We ran DFT-PBEsol on the (0 1 0) facet of alpha-O5V2 in Pmmn (t_film = 11.5 Å) and found that its surface formation energy is 0.68 J/m^2.
When ordered Zr0.5Ti0.5N in P4/mmm is calculated with DFT-PBE, the mean atomic volume is 11.0 Å³ per atom.
We ran RPBE on the (10-10) facet of AlCo2Pb2 in P-3m1 (t_film = 6.9 Å) (remark: doubtful: it includes the strain energy of another functional's geometry) and found that its surface formation energy is 1.28 J/m^2.
When CuSn4 in Ccce is calculated with DFT-PBEsol (remark: without LO-TO splitting), the maximum zone-center phonon frequency (no LO-TO splitting) is 159 cm-1.
Experimentally, AlNi (Pm-3m) has a volume of 11.96 Å³/atom (diffraction). When AlNi in P4/mmm is calculated with DFT-PBEsol, the mean atomic volume is 11.7 Å³ per atom.
We ran DFT-PBEsol on a slab model of the (11-20) surface of MoN (approx. thickness 9 Å, Ti instead of the outermost Mo) and found that its electronic density of states near the Fermi level (within about 0.2 eV) is 0.457 states/eV per atom, its near-EF spin polarization is 17.63 % and its maximum atom-resolved spin moment is 0.364 Bohr magnetons.
When ordered W0.6Mo0.4 in C2/m is calculated with DFT-r2SCAN, the cell parameter a is 10.01 Å, the b is 3.165 Å, the c is 7.079 Å, the ρ is 15.57 g/cc, the average nearest-neighbor distance is 2.739 Å and the β angle of the conventional unit cell is 135.0 °.
We ran DFT (LDA) on the point defect O_i^0 in O3TiV in R3c (supercell size: 40 atoms) and found that its calculated HOMO-LUMO energy gap ΔEHL is 0.000 eV.
When the point defect N_O (site 1 of 4) in Ruddlesden–Popper Li2Nb2O7Sr in Cmcm (substituted fraction x = 1/14) is calculated with DFT-PBEsol, the cell parameter a is 18.00 Å, the b is 5.601 Å, the c is 5.586 Å, the average nearest-neighbor distance at the 3-coordinate dopant site is 2.116 Å and the relative change in mean atomic volume is 0.812 %.
When Mg2O3Zn in C2/m is calculated with DFT-PBEsol, the enthalpy of formation is -2.35 eV/atom.
When Fe2PtPd in Pmmm is calculated with DFT-PBEsol, the K0 is 212 GPa.
We ran DFT (LDA) on a neutral F vacancy in Cd2NF in R-3m (28-atom cell) (remark: doubtful) and found that its electronic density of states near the Fermi level (within about 0.4 eV) is 0.135 states/eV per atom.
We ran SevenNet-l3i5 (machine-learned potential) on the (110) surface of LaCu2In in Fm-3m (7.2 Å film) and found that its surface formation energy is 0.77 J/m^2.
When the (0 1 0) facet of BS3Tl in P2_1/c (t_film = 5.9 Å) is calculated with DFT-r2SCAN, the ionisation energy is 4.91 eV.
When CMgMn3 in Pm-3m is calculated with DFT-r2SCAN (remark: doubtful), the mean atomic volume is 13.4 Å³ per atom.
When the (11-20) surface of InGaN2 in R-3m (7.8 Å film) is calculated with DFT-r2SCAN, the work function φ is 4.55 eV.
We ran DFT (LDA) on the (001) surface of FeB in Pnma (5.9 Å film) and found that its average nearest-neighbor distance is 1.872 Å, its separation of the film's two opposite outermost atomic planes is 4.834 Å and its minimum atomic pair distance r_min is 1.669 Å.
We ran MACE-MPA-0 (machine-learned potential) on the (1 1 0) facet of ordered Sc0.6In0.4N in C2/m (t_film = 9.1 Å) and found that its surface formation energy is 1.92 J/m^2.
Experimentally, LiTaO3 (R3c) has a formation enthalpy of -1416 kJ/mol (rhombohedral, powder, 298 K, oxide melt solution calorimetry with thermochemical cycle). When ferroelectric LiTaO3 in R3c is calculated with WC (remark: doubtful: it includes the strain energy of another functional's geometry), the enthalpy of formation is -2.74 eV/atom.
When MgZn2Si3N6 in Cm is calculated with HSE06@PBE, the calculated VBM–CBM gap is 2.48 eV.
We ran DFT-PBEsol on Mg4CdS5 in I-4m2 and found that its elastic constant C13 is 52.56 GPa, its elastic constant C33 is 69.69 GPa, its elastic constant C44 is 27.32 GPa, its Hill-averaged Poisson ratio is 0.362, its polycrystalline P-wave velocity is 5.567 km/s and its isotropic aggregate VS is 2.590 km/s.
When the (10-10) facet of HfN3Zr2 in P-3m1 (t_film = 5.5 Å) is calculated with DFT-PBEsol, the surface formation energy is 2.86 J/m^2.
We ran MACE-MPA-0 (machine-learned potential) on CoPdSi2 in P21 and found that its lowest zone-centre optic mode frequency (negative when imaginary) is 81.58 cm-1.
In the lab, undoped PbFe0.5Nb0.5O3 (perovskite, Cm) shows a band gap of 2.67 eV (ceramic). When N substituting for O (next to 2 Nb) in Pb2FeNbO6 in Pmm2 (16.7% N) is calculated with HSE03 (remark: not the ground state), the calculated largest spacing between adjacent energy levels near the Fermi level is 0.318 eV, the calculated HOMO-LUMO energy gap ΔEHL is 0.000 eV, the total spin magnetic moment of the cell is 4.083 Bohr magnetons and the maximum atom-resolved spin moment is 3.771 Bohr magnetons.